Crystal	Symmetry	Case	Method	Volume [Å^3/atom]	experiment
intermetallic Mg3Pd4In2	P-3m1	-	r²SCAN+rVV10	16.8	-
Li2Mn3Si3O10	C2/c	-	r²SCANh	11.1	-
wurtzite magnesium telluride	-	-	r²SCAN+rVV10	33.5	volume 32.42 Å³/atom (diffraction)
Pt15Sc16RhO56 (platinum scandium rhodium oxide)	R-3m	-	r2SCAN	10.9	-
Rb6Co2O7 (rubidium cobalt oxide)	P21/c	-	r²SCAN+U	20.3	-
Ti3O5	Cmcm	-	r²SCAN+U	11.7	volume 10.77 Å³/atom (diffraction)
intermetallic Nb5In2	I4/mmm	-	r2SCAN	19.1	-
ZnBe15Se8S8	Fmm2	-	r²SCANh	16.0	-
HgZnSe2	R3m	-	rev-vdW-DF2	26.4	-
Sr2GaN (strontium gallium nitride)	Cmcm	-	HSE06	24.8	-
Nb3Se4 (niobium selenide)	P63/m	-	r2SCAN	22.0	volume 21.48 Å³/atom (diffraction)
CuMg30AlO32 (copper magnesium aluminum oxide)	P4/mmm	-	r2SCAN	9.3	-
La17Sn6MoO36	P1	-	r2SCAN	17.2	-
CaMgGeO4	Pnma	-	r²SCAN+U	12.8	-
La2SbH3	P-3m1	-	HSEsol	17.9	-
ZrNF	Pmmn	-	optB86b-vdW	13.0	-
Hf18Ti9C27N	C2/m	non-spin-polarized	r2SCAN	11.7	-
Ag3BiSe4	P2/c	-	r²SCAN+rVV10	23.9	-
Ag8Al7WO16 (silver aluminum tungsten oxide)	P-3m1	-	r2SCAN	11.4	-
TaSiAs	P4/nmm	-	r2SCAN	16.1	volume 16.03 Å³/atom (diffraction)
AuBe5-type LuCu5	-	-	r2SCAN	13.7	-
Mg4Ti5NbO16	P1	-	r²SCANh	11.1	-
double perovskite strontium nickel tungstate	I4/m	-	r²SCAN+U+rVV10	12.2	volume 12.22 Å³/atom (diffraction)
intermetallic Zr31InGa16	Fmm2	-	r2SCAN	20.4	-
NbTeSe	R3m	-	optB86b-vdW	24.1	-
Ag16ZnGa6B8PoS32	I-4	-	r2SCAN	19.1	-
intermetallic Rh5CdGa4	P4/mmm	-	r2SCAN	14.1	-
CrIrO4	Cmmm	-	r²SCAN+U	10.2	-
Zr3Te2 (zirconium telluride)	I4/mmm	-	r2SCAN	26.6	-
α-GaPO4	P3121	-	r2SCAN	12.8	volume 12.60 Å³/atom (173 K, diffraction)
FeHg7As8P8	P1	-	r²SCAN+rVV10	23.2	-
TmCuGa	Imm2	-	r2SCAN	18.0	-